isolated system of one neutral oxygen atom and one neutral bismuth atom, most stable electronic state found, E = 0 for the dissociated atoms
functional: scalar-relativistic r²SCAN
remark: not checked against measurements
interatomic potential at 0.2 Å: 10445.7 eV
interatomic potential at 0.25 Å: 6499.6 eV
interatomic potential at 0.3 Å: 4208.5 eV
interatomic potential at 0.35 Å: 2847.0 eV
interatomic potential at 0.4 Å: 2002.8 eV
interatomic potential at 0.45 Å: 1448.2 eV

β-Si₃N₄(0001) surface with 6.0 F atoms and 6.0 NH groups per nm², etch step (*N)2(*NH)SiF + H2O(g) → (*N)2SiF(OH)···*NH2 (H2O adding across the Si-N back bond (to *NH)), simulation cell of 1.50 nm²
functional: transition-state theory on rev-vdW-DF2//r²SCAN+rVV10
remark: r2SCAN+rVV10 missed its lab check on barriers
log10 of the reaction rate per free site in s⁻¹ from the gas phase at 1 Torr and 25 °C: -17.9
log10 of the reaction rate per free site in s⁻¹ from the gas phase at 1 Torr and 250 °C: -9.5
log10 of the reaction rate per free site in s⁻¹ from the gas phase at 1 Torr and 600 °C: -4.9
log base 10 of the per-second reaction rate constant of the adsorbed species at 25 °C: -14.2
log base 10 of the per-second reaction rate constant of the adsorbed species at 250 °C: -3.5
log base 10 of the per-second reaction rate constant of the adsorbed species at 600 °C: 2.2

Mo [#229], tantalum on the molybdenum sublattice at the γ_us configuration for (112) slip by 1/2[111̄]
functional: r²SCAN
tantalum Bader net charge at the nearest site to the fault plane: 0.57 e
d_min(Ta–X) at the site nearest the fault plane, X = any neighboring atom: 2.748 Å
Bader charge of Ta far from the fault: 0.61 e
nearest-neighbor distance of Ta far from the fault: 2.75 Å
relaxation volume Ω_rel in the bulk-like region distant from the fault: 2.0 Å3

silicon incorporated at one Al lattice site 5.7 Å beneath the NiAl(100) surface (Al-terminated)
functional: RPBE on rescaled rev-vdW-DF2 geometries
remark: the same calculation in rev-vdW-DF2 missed its lab check on pure metals; the clean slab may be magnetic
reaction energy ΔE for host + Si(s) → Si-substituted host + Al(s): 0.39 eV

pristine Cu(111), reaction Ru(tmm)(CO)3 → Ru(CO)3* + tmm* (Ru(tmm)(CO)3 = tricarbonyl(trimethylenemethane)ruthenium) at a full inhibitor layer of 2,2,6,6-tetramethyl-3,5-heptanedione (enol) (bound by Hthd → C11H19O2* + ½ H2; 1.3 per nm²), surface cell area 1.48 nm², p = 10 Pa
functional: transition-state theory on optB88-vdW//r²SCAN+rVV10
remark: not checked against measurements; from a constrained structure, not a true saddle; the inhibitors move aside, over an unknown barrier; the top may be a constrained point on the way into the layer; with estimated vibrations
Arrhenius activation energy E_a with the adsorbed state as initial state, T = 250 °C: 1.03 eV
log10 k_fwd (k_fwd in s⁻¹, adsorbed reactant) at 250 °C: 3.1
log10 of the rate constant of the reverse reaction in s⁻¹ at 250 °C: -2.1
log10 of the reactive uptake coefficient at 250 °C: -11.7

Hf(OMe)4 adsorbed on bare Ru(0001), coverage 0.99 per nm², intact
functional: r²SCAN+rVV10
Q_Bader(adsorbate), net: -0.17 e
ΔΦ_ads: -1.28 eV

Y2Au2In [P4/mbm]
functional: r²SCAN
a-axis length: 7.904 Å
lattice constant c: 3.746 Å

ZrO₂(1̄11) (monoclinic, clean surface), ordered monolayer of the phosphonic acid C4H11O3P (R-PO(OH)2 → RPO3H* + H*, R = butyl, H* on a surface anion), surface density 2.25 molecules per nm², 1 in each cell
functional: optB88-vdW on rev-vdW-DF2 geometries
remark: not checked against measurements; protons moved, so the layer isn't quite the equation's product
reaction energy per molecule relative to the uncoated surface and gas-phase molecules (negative = favorable): -4.01 eV

Sb_Co defect 0.9 Å beneath the Co/Si-terminated (100) surface of CoSi, Sb displaced from the lattice site after relaxation
functional: BEEF-vdW on rescaled rev-vdW-DF2 geometries
remark: the same calculation in rev-vdW-DF2 missed its lab check on pure metals; reference state: metastable, as a structure with a displaced host atom lies over 1 eV lower
segregation energy relative to the equivalent site 4.3 Å below the surface (negative if this site is favored): -5.29 eV

4H-SiC [P63mc], interstitial Ir, net spin 1 μB at charge +2 and 0 μB at charge +1, in a metastable form at charge +2
functional: DD-r²SCAN + one-dimensional multiphonon theory with HSE06 coupling
remark: one charge is never the lowest (negative U); from an extrapolated curve; such values missed their lab check badly, and real capture can be far faster
direct nonradiative multiphonon hole capture cross section at T = 300 K, initial charge state +1: 4.3e-17 cm²

rhodium tin boride Rh₆Sn₄B [#194]
functional: r²SCAN
a-axis length: 5.614 Å
lattice constant c: 13.755 Å
experiment: a = 5.6, c = 13.675 Å (diffraction)

gas-phase dissociative ionization e⁻ + tBuBr → tBu⁺ + Br + 2 e⁻, parent molecule: tert-butyl bromide
functional: PBE0-D3(BJ)//ωB97X-D3(BJ)
thermodynamic threshold (T = 0 K): 9.59 eV

clean Mo(110) vs. amorphous SiO₂ with 4.1 OH/nm², initial uptake of MoO2Br2 after the inhibitor aniline (100 Pa; a full layer wherever it stays), precursor partial pressure 10 Pa
functional: transition-state theory on r²SCAN+rVV10 (no better than guessing on published processes)
remark: this method missed its lab check on sticking probabilities; first steps on ideal surfaces, not a film's selectivity; one patch of a glass that a learned potential made; the limits are for a further step that takes 1 s or no time; the slab has a lower form; this approach missed its lab check on selectivity
lower bound on the base-10 logarithm of the uptake rate on Mo(110) relative to SiO₂ at 250 °C: -8.7
lower bound on the base-10 logarithm of the uptake rate on Mo(110) relative to SiO₂ at 400 °C: -6.8
lower bound on the base-10 logarithm of the uptake rate on Mo(110) relative to SiO₂ at 550 °C: -5.5
upper limit of the common logarithm of the uptake rate on Mo(110) divided by that on SiO₂, 250 °C: -6.2
upper limit of the common logarithm of the uptake rate on Mo(110) divided by that on SiO₂, 400 °C: -4.8
upper limit of the common logarithm of the uptake rate on Mo(110) divided by that on SiO₂, 550 °C: -4.0

hydroxylated monoclinic HfO2(-111), with 2.3 terminal OH and 2.3 bridging OH per nm², surface Hf atom (bonded to 6 O, and to N of the adsorbate; 1.9 Å below the adsorbate-free surface's top heavy atom) beside the adsorbed product of the step OH* + aniline → NHPh* + H2O, coverage 0.76 per nm²
functional: r²SCAN ΔSCF on r²SCAN+rVV10 geometries
remark: its lab check passed, but had no case like this; the product may have lower forms; less sure for a transition metal in a compound
binding energy offset of the hafnium 4f7/2 photoemission peak from the substrate's own peak: -0.31 eV
initial-state contribution to the Hf 4f7/2 core-level shift relative to the substrate peak: -0.28 eV
final-state contribution to the Hf 4f7/2 core-level shift relative to the substrate peak: -0.03 eV

TiN(111), with a full layer of NH in the places of the next N, reaction N-H* + Hf(NMe2)4 → N-Hf(NMe2)3* + HNMe2 (first ligand exchange), A = 0.93 nm² per surface cell
functional: r²SCAN+rVV10
product-state bond length of the newly formed Hf–N bond: 2.38 Å

low-density amorphous InGaZnO₄ (5.24 g/cm³), O atom (bonded to 1 In and 2 Ga; 2.86 Å from the defect) at an O vacancy holding two H (charge +2; as one H on metal and a hydroxyl; the missing O was bonded to 1 In, 1 Ga and 1 Zn; nearest metals Ga at 1.6 Å, Zn at 2.0 Å, Zn at 3.0 Å, In at 3.0 Å and In at 3.6 Å)
functional: LAK on r²SCAN geometries
remark: such values missed their lab check; a learned potential made the glass
¹⁷O NMR quadrupolar coupling parameter C_Q: 4.97 MHz